First-principles data

We ran SG4 on Sc₃Cu₂Zn (P4/mmm, tetragonal) and found that its density of states within about 0.2 eV of the Fermi level is 0.737 states/eV per atom.

When Ni₅In₃ (Cmmm, orthorhombic) (-1.6% biaxial strain in the (010) plane) is calculated with SevenNet-l3i5 (machine-learned potential), the volume is 14.3 Å³ per atom.

When beta-CeZnPO (-0.75% biaxial strain in the (10-10) plane) is calculated with PBEsol+SOC, the density of states within about 0.2 eV of the Fermi level is 1.357 states/eV per atom, the largest spin moment on one atom is 0.797 μB and the largest orbital moment on one atom, in size is 0.681 μB.

When Co₃PdNi₂ (P2/m, monoclinic) is calculated with EAM (force field), the shear modulus (Hill average) is 60.13 GPa, the Young's modulus (Hill average) is 161.5 GPa, the Poisson's ratio (Hill average) is 0.343, the longitudinal speed of sound in a polycrystal is 5.178 km/s, the transverse speed of sound in a polycrystal is 2.531 km/s and the elastic Debye temperature is 371.7 K.

We ran r2SCAN meta-GGA on ordered Sn₀.₂₅Ge₀.₅Si₀.₂₅Se₂ (P-4, tetragonal) and found that its calculated smallest direct gap is 2.019 eV.

When ordered InFeS₀.₅Te₁.₅ (P3m1, trigonal) is calculated with rev-vdW-DF2, the calculated band gap is 0.00 eV.

We ran PET-OMat-S (machine-learned potential) on CuIrNiAl (Pmmm) and found that its formation energy is -0.39 eV per atom.

We ran DFT (PBEsol) on GaAlBi2 (Cm) and found that its density is 6.700 g/cm³ and its mean distance to the nearest neighbour is 2.743 Å.

We ran DFT (PBEsol) on Sr2BiSbO2S3 (P-1) (P-1 order with 80% unlike pairs) (remark: doubtful: it relaxed to a cell whose proportions differ from the given one's by over 8%) and found that its formation energy is -1.59 eV per atom.

When Sn3Ge7Si2 (Cm) is calculated with r2SCAN meta-GGA, the formation energy is 0.10 eV per atom.

When Mg₃NbIr₄ (I4/mmm, tetragonal) is calculated with PET-OMat-S (machine-learned potential), the volume is 15.5 Å³ per atom.

When Ti6O (P-31c) (-2% biaxial strain in the (0001) plane) is calculated with SevenNet-0 (machine-learned potential), the volume is 14.9 Å³ per atom. Experiment gives unstrained Ti6O (P-31c) a volume of 15.49 Å³/atom (diffraction).

When rhombohedral BiFeO₃ is calculated with LC-ωPBE, the calculated band gap is 8.57 eV.

When MnAu (Pm-3m, cubic) is calculated with rMS-RPBEl, the net magnetic moment is 0.00 μB per atom.

When ordered In₀.₅Al₀.₅Sb₀.₅As₀.₅ (P3m1, trigonal) is calculated with DFT (PBEsol), the elastic constant C44 is 21.08 GPa, the Poisson's ratio (Hill average) is 0.291, the Vickers hardness (empirical estimate) is 3.980 GPa, the longitudinal speed of sound in a polycrystal is 4.264 km/s, the transverse speed of sound in a polycrystal is 2.316 km/s and the elastic Debye temperature is 251.6 K.

When AgTi₄ (R-3m, rhombohedral) (on the lattice of AgAl4) is calculated with r2SCAN meta-GGA, the mean distance to the nearest neighbour is 2.765 Å and the mean distance from the Ti site to its 12 nearest neighbours is 2.834 Å.